Calculated properties

Calculations on a 2D sheet of molybdenum disulfide with LDA yield an electron affinity (EA) of 4.56 eV.
Experiment gives GeS (orthorhombic layered, Pnma) an ionisation energy of 5.74 eV (XPS). With LDA, we obtain for a sheet of orthorhombic GeS (Pnma) (1 layer) a VBM depth below vacuum of 5.25 eV.
Calculations on the (110) surface plane of ordered CuIn0.5Al1.5 (Fmm2, orthorhombic) (thickness t = 4.3 Å) with PBE (remark: doubtful) yield an average DOS within approximately ±0.2 eV of the Fermi level of 0.411 states/eV per atom.
Calculations on the titanium tungsten germanide TiW3Ge8 (Pm, monoclinic) with PET-MAD-S 1.6 (machine-learned potential) yield a G_Hill of 102.3 GPa, a VRH Young's modulus of 250.8 GPa, a maximum phonon frequency at Γ (simulation cell) of 328.8 cm⁻¹, a VRH Poisson's ratio of 0.226, a polycrystalline longitudinal sound velocity of 5.291 km s⁻¹ and a vt (polycrystal) of 3.149 km s⁻¹.